| Formula | Symmetry | Case | Theory | Remark | Result | measured |
|---|---|---|---|---|---|---|
| Cl2HfN2Ti | Pmm2 | - | PBE+D3(BJ) | doubtful | hole effective mass (harmonic mean over directions) 0.412 m_0 | - |
| GaInSc2Se6 | R3 | - | DFT (PBEsol) | - | calculated smallest valence-to-conduction band gap at the same k-point 0.453 eV | - |
| β-sodium gallate | - | - | DFT (PBE) | - | E_f -1.85 eV per atom | - |
| F3InNi | Pm-3m | - | PBE+U | - | V/N 14.1 Å³/atom | - |
| KBiHf2O6 | C2/m | - | r2SCAN meta-GGA | doubtful: it includes the strain energy of another functional's geometry | E_f -2.70 eV per atom | - |
| BiCuOTe | P4/nmm | +1% (100) biaxial strain | DFT (PBEsol) | doubtful | D(E) averaged from about 0.2 eV below to about 0.2 eV above E_F 0.095 states/eV per atom | - |
| cuprite cuprous oxide | - | +1.5% (001) biaxial strain | GW (G0W0 from LDA) | - | calculated E_gap 1.33 eV | unstrained Cu2O (Pn-3m): band gap 2.0 eV (0 K) |
| S3Sb4SeTe2 | - | sheet, ε_yy = +2.4%, other strain components zero, y in-plane and ⊥ shortest lattice vector | PBE+D3(BJ) | doubtful | IP 5.13 eV | - |
| Cl8FeLi6 Suzuki phase | - | - | MACE-MPA-0 (machine-learned potential) | - | longitudinal wave velocity of the polycrystalline aggregate 4.935 km/s; transverse wave speed c_T in a polycrystalline solid 2.773 km/s; Debye temperature from elastic constants 347.1 K | - |
| Sr2ZrSnO6 | C2/m | +1.5% biaxial strain in the (001) plane, other dimensions held | SevenNet-0 (machine-learned potential) | - | strain energy 6.343 meV/atom; mean in-plane stress σ_∥ (positive = tensile) 4.690 GPa | - |
| CuInLiS3 | Imm2 | at p = 4.5 GPa | DFT (PBEsol) | - | V/N 17.4 Å³/atom | - |
| cubic perovskite strontium titanate | - | [110] axis strained uniaxially by -1% | DFT (PBE) | - | V/N 12.2 Å³/atom | unstrained SrTiO3 (Pm-3m): volume 11.91 Å³/atom (diffraction) |
| Ir5Ni3Ge4 | Pmm2 | - | DFT (PBEsol) | - | maximum first-shell bond length around nickel 3.106 Å | - |
| Ga2AlN3 | Immm | -3% uniaxial strain along [100] | DFT (PBEsol) | - | V/N 8.9 Å³/atom | - |
| BaHf2O6Sr | P4/mmm | +1% (100) biaxial strain | DFT (PBEsol) | doubtful | hole effective mass (harmonic mean over directions) 1.194 m_0 | - |
| Co2Fe4NiPt | C2/m | -2% (001) biaxial strain | PET-OMat-S (machine-learned potential) | - | V/N 11.6 Å³/atom | - |
| antiperovskite Ca3SnO | Pm-3m | +2.25% uniaxial strain along [001], other dimensions held | DFT-LDA | - | softest optical mode frequency at q = 0 (negative if unstable) 112.9 1/cm | - |
| AsClGaLi | I2_12_12_1 | -2% (010) biaxial strain | DFT (PBE) | - | V/N 23.0 Å³/atom | - |
| AgF4Sc | P4/mmm | at p = 8 GPa | revTPSS | - | calculated E_gap 2.31 eV | - |
| palladium | I4/mmm | - | DFT (PBEsol) | doubtful: the cell is unstable against strain in DFT | stiffness matrix element C11 178.3 GPa; stiffness matrix element C12 224.8 GPa; stiffness matrix element C13 189.5 GPa; stiffness matrix element C33 238.8 GPa; stiffness matrix element C44 94.12 GPa | - |
| AlBGaN3 | P3m1 | - | DFT-LDA | - | effective mass of electrons 0.40 m_0 | - |
| Nb3S8Ti | C2/m | - | DFT (PBE) | - | D(E) averaged from about 0.4 eV below to about 0.4 eV above E_F 0.534 states/eV per atom | - |
| lead zirconate | Amm2 | [010] axis strained uniaxially by -1% | r2SCAN meta-GGA | - | maximum first-shell bond length around lead 2.651 Å; mean strain normal to the load axis 0.329 % | - |
| cubic aluminum antimonide | - | [110] axis strained uniaxially by -0.8% | GW (G0W0 from PBEsol) | - | calculated E_gap 1.61 eV | unstrained AlSb (F-43m): band gap 1.6 eV |